{"formula": "Mo2 S8 Ta1 W1", "sg": "Pmm2", "case": "neutral Ta_i defect, 24-atom supercell, elemental reference states", "xc": "PBE+D3(BJ)", "defect formation energy [eV]": -0.19}
{"formula": "Ga1 In1 S1 Se1", "case": "sheet", "xc": "vdW-DF-C09", "remark": "doubtful", "ionisation energy [eV]": 5.79}
{"formula": "Ge1 Sb2 Se2 Te2", "sg": "R3m", "case": "Sn_Sb defect (site 2 of 2), 1 out of 8", "xc": "rev-vdW-DF2", "calculated energy separation between the highest filled and lowest empty states [eV]": 0.000}
{"formula": "N3 Nb1 Ti2", "sg": "I4/mmm", "xc": "DFT-PBEsol", "remark": "doubtful: it includes the strain energy of another functional's geometry", "formation energy [eV per atom]": -1.91}
{"formula": "Al2 S1 Se1", "sg": "R3m", "case": "sheet, N = 3 layers", "xc": "DFT-PBEsol", "calculated band gap Eg [eV]": 1.42}
{"formula": "FePd", "sg": "R-3m", "case": "(11-20) surface, 6.8 Å film", "xc": "DFT-PBEsol", "total magnetic moment per atom [Bohr magnetons per atom]": 1.69}
{"formula": "S3 Sb2 Sc2 Te3", "sg": "Cm", "case": "sheet, 1-layer slab", "xc": "PET-OMAD-S (machine-learned potential)", "remark": "doubtful: it includes the strain energy of another functional's geometry", "formation energy [eV per atom]": -0.76}
{"formula": "tetragonal tungsten disilicide", "case": "substitutional vanadium impurity at the W site, 11.1% V doping", "xc": "optB86b-vdW", "average DOS within approximately ±0.4 eV of the Fermi level [states/eV per atom]": 0.185}
{"formula": "hafnium titanate", "sg": "P2/c", "xc": "DFT-PBE", "mean atomic volume [Å³ per atom]": 13.0}
{"formula": "CdZnSe2", "sg": "P3m1", "measured": "CdZnSe2 (alloy, F-43m): band gap = 2.1 eV (experimental value quoted from Adachi's 2009 compilation)", "xc": "r2SCAN+D3(BJ)-ATM", "calculated smallest direct gap [eV]": 1.240}
{"formula": "Pd1 Pt3 Sb4 Sc4", "sg": "P-43m", "xc": "DFT-PBE", "remark": "doubtful: it includes the strain energy of another functional's geometry", "formation energy [eV per atom]": -1.07}
{"formula": "C2 Ge1 Pb3", "sg": "P3m1", "xc": "LDA (VWN)", "average DOS within approximately ±0.4 eV of the Fermi level [states/eV per atom]": 0.243}
{"formula": "InGaSeTe", "sg": "R3m", "case": "sheet, 2 layers", "xc": "HSE06@PBE", "calculated smallest direct gap [eV]": 1.726}
{"formula": "cubic aluminum arsenide", "case": "(110) surface plane, film thickness 4.1 Å", "measured": "AlAs (F-43m): ionisation energy = 6 eV", "xc": "PBE+D4", "ionisation energy [eV]": 5.77}
{"formula": "β-Si3N4", "sg": "P63/m", "case": "C substituting for N (site 1 of 2), 6.25% C", "measured": "undoped Si3N4 (amorphous): band gap = 5.0 eV (approximate value)", "xc": "PBE0@PBE", "calculated largest spacing between adjacent energy levels near the Fermi level [eV]": 2.464, "calculated energy separation between the highest filled and lowest empty states [eV]": 2.381, "net magnetic moment of the simulation cell (spin only) [μB]": 1, "maximum local spin moment [μB]": 0.227}
{"formula": "La4N2S3", "sg": "Pnnm", "case": "(100) surface, 13.6 Å film", "xc": "HSE03", "calculated band gap Eg [eV]": 0.89}
{"formula": "Ge1 Pd1 Pt1 Si1", "sg": "Pmn21", "case": "(100) surface plane, film thickness 7.2 Å", "xc": "DFT-PBEsol", "average distance from each atom to its closest neighbor [Å]": 2.405, "distance between the top and bottom atomic planes of the slab [Å]": 5.490, "shortest interatomic contact [Å]": 2.337}
{"formula": "Mo4 S2 Se5 Te1", "sg": "P3m1", "xc": "GFN1-xTB (tight binding)", "stiffness matrix element C13 [GPa]": 12.55, "stiffness matrix element C33 [GPa]": 87.81, "stiffness matrix element C44 [GPa]": 8.09, "Poisson's ratio (Hill)": 0.277}
{"formula": "Al1 As4 Ga3", "sg": "R3m", "case": "neutral V_Al defect, 32-atom supercell, elemental reference states", "xc": "DFT-PBEsol", "defect formation energy [eV]": 3.60}
{"formula": "Ba1 Cu1", "sg": "P63/mmc", "case": "(10-10) surface plane, film thickness 3.9 Å", "measured": "Ba1 Cu1 (P63/mmc): work function = 2.5 eV", "xc": "DFT-PBE", "WF [eV]": 2.62}
{"formula": "Sb2AsClBr2", "sg": "Pmn21", "case": "sheet, 2 layers", "xc": "PBE+D3(BJ)", "remark": "doubtful: the cells may differ in a second way, such as a distortion that only some of them made, so their differences needn't come from the stated change", "ionisation energy [eV]": 5.40}
{"formula": "SnSiC2", "sg": "P63mc", "case": "(10-10) surface, 14.5 Å film", "xc": "DFT (r2SCAN)", "WF [eV]": 5.13}
{"formula": "Nb2 O6 Pb1 Sr1", "sg": "Fm-3m", "xc": "r2SCAN+rVV10", "mean atomic volume [Å³ per atom]": 13.2}
{"formula": "Hf1 N2 Ti1", "sg": "P4/mmm", "case": "(110) surface plane, film thickness 4.4 Å", "xc": "DFT-PBEsol", "WF [eV]": 2.78}